Simulation summary

| formula | space group | system | method | remark | result | experiment |
|---|---|---|---|---|---|---|
| MoWO5 | I4mm | - | GGA-PBE | - | ΔEf -1.87 eV atom⁻¹ | - |
| VIrSi | P-62m | - | PET-OMat-S (machine-learned potential) | - | elastic tensor component C44 92.55 GPa; Poisson's ratio (Hill) 0.315; longitudinal wave speed cL in a polycrystal 5.399 km/s; polycrystalline transverse sound velocity 2.806 km/s; Debye characteristic temperature from elastic data 387.9 K | - |
| CaHfO2F2 | R3m | - | SevenNet-l3i5 (machine-learned potential) | - | ΔEf -3.60 eV atom⁻¹ | - |
| PbCdS2 | I4/mcm | - | r²SCAN | - | atomic volume 22.8 Å³/atom | - |
| ZrSiS | P4/nmm | - | PET-MAD-S 1.6 (machine-learned potential) | - | atomic volume 17.1 Å³/atom | volume = 16.95 Å³/atom (diffraction) |
| CdSnS2 | R3m | -1.5% [1-100] uniaxial strain | PBE+D3(BJ) | - | conduction-band effective mass 0.52 m_e | - |
| GaAl3P3As | Pmm2 | - | DFT-LDA | doubtful: it includes the strain energy of another functional's geometry | ΔEf -0.51 eV atom⁻¹ | - |
| HfZrO4 | P-4m2 | - | DFT-LDA | - | unit-cell parameter a 3.547 Å; lattice parameter c 5.107 Å; ρ_calc 8.624 g/cm^3; mean nearest-neighbour distance 2.060 Å | - |